{"formula": "Be2Zn3Te5", "sg": "R3m, rhombohedral", "xc": "HSE06", "calculated min. direct gap [eV]": 2.801, "measured": "Be2Zn3Te5 (alloy, F-43m): smallest direct gap = 2.97 eV (film, doped, 295 K, optical absorption edge)"}
{"formula": "SbGa3Se4Te2", "sg": "Cm, monoclinic", "case": "uniaxially strained by +0.8% along [100]", "xc": "r2SCAN", "calculated min. direct gap [eV]": 1.354}
{"formula": "CsSe3", "sg": "P-1, triclinic", "case": "uniaxially strained by +2.4% along [001], zero transverse strain", "xc": "HSE06", "calculated min. direct gap [eV]": 1.873}
{"formula": "Zn4AlGaO7", "sg": "P6_3/mmc, hexagonal", "case": "(0001) in-plane biaxial strain of +3%, no out-of-plane cell relaxation", "xc": "TASK", "calculated min. direct gap [eV]": 2.635}